Simulation summary

Q: What does HSE give for rhombohedral CuZn$_5$ in #155?
A: The DOS near E$_F$ (about ±0.2 eV) is 0.151 states/eV per atom.

Q: What does GGA-PBEsol give for Sn2PbSi in C2?
A: The bulk modulus B is 45 GPa.

Q: What does GGA-PBEsol give for B11 TiAu in #129?
A: The basal-plane ρ$_e$-ph at 300 K is 12.46 μΩ cm, the phonon-limited resistivity along the c axis at 300 K is 29.66 μΩ cm, the λ is 0.228 and the mean free path l$_e$ of conduction electrons at 300 K is 9.159 nm.

Task: estimate the DFT-LDA result for trigonal TaNb$_2$Si$_2$C$_5$ in #156.
Answer: DOS near E$_F$ (about ±0.2 eV) 0.340 states/eV per atom

Task: estimate the r2SCAN+D4 result for rhombohedral CaZn$_3$SeTe$_3$ in #160 (under an applied pressure of 4 GPa).
Answer: one-third of the trace of the high-frequency dielectric tensor 6.556, directionally averaged long-wavelength refractive index 2.560 and optical birefringence (extraordinary minus ordinary) -0.140

Task: estimate the GGA-PBEsol result for cubic Au$_3$VSe$_4$ in #215.
Answer: lowest optical phonon frequency at Γ (imaginary shown as negative) 32.06 1/cm

Q: What does GGA-PBEsol give for orthorhombic AgSbS in #31?
A: The DOS near E$_F$ (about ±0.2 eV) is 0.331 states/eV per atom, the arithmetic mean of the Voigt and Reuss shear moduli is 13.40 GPa, the E$_{VRH}$ is 37.64 GPa, the VRH Poisson's ratio is 0.405, the longitudinal acoustic velocity (polycrystalline average) is 3.607 km s⁻¹ and the isotropic aggregate V$_S$ is 1.441 km s⁻¹.

Q: What does HSE give for open-framework Si (Si24) (-0.8% uniaxial strain parallel to [010])?
A: The theoretical smallest direct gap is 1.056 eV, the strain energy is 0.834 meV per atom and the tension-positive uniaxial stress is -1.546 GPa.
Experiment gives unstrained Si (Cmcm) a smallest direct gap of 1.51 eV (single crystal, optical absorption).

Q: What does GGA-PBEsol give for tetragonal La$_6$MnZnN$_2$ in #139 (under biaxial strain of -2.4% in the (110) plane)?
A: The net magnetic moment μ is 0.3 μB per atom.

Task: estimate the HSE result for cubic MgZnGe in #216.
Answer: heat of formation 0.0 eV/atom

Task: estimate the GGA-PBEsol result for YSc2GaN in P4/mmm.
Answer: heat of formation -1.2 eV/atom

Q: What does DSH give for CsRbPb2Cl6 in Pmn21 (on the lattice of CsRbPb2Br6)?
A: The theoretical E$_g$ is 5.6 eV.

Task: estimate the vdW-DF3-opt2 result for rhombohedral Ca$_2$AsPS$_6$ in #146 (under biaxial strain of +1% in the (0001) plane).
Answer: volume per atom 24 A^3/atom

Task: estimate the PBEsol+DMFT result for Nb2OsNiSn2 in I-42d.
Answer: highest long-lived on-site d-electron moment in the paramagnetic (PM) phase 0.047 μB and largest instantaneous d-electron local moment 1.727 μB

Q: What does MACE-MPA-0 (machine-learned potential) give for triclinic ZnInGaTeS$_3$ in #1?
A: The arithmetic mean of the Voigt and Reuss shear moduli is 21.09 GPa, the E$_{VRH}$ is 53.80 GPa, the maximum zone-centre vibrational frequency of the computational cell is 306.5 1/cm, the E$_{mix}$ (ref. ZnInGaTe$_4$ and ZnInGaS$_4$, both I$\bar{4}$) is 28.26 meV per atom, the VRH Poisson's ratio is 0.275 and the longitudinal acoustic velocity (polycrystalline average) is 3.970 km s⁻¹.

Q: What does HSEsol give for triclinic WTiZrSnS$_8$ in #2?
A: The volume per atom is 21 A^3/atom.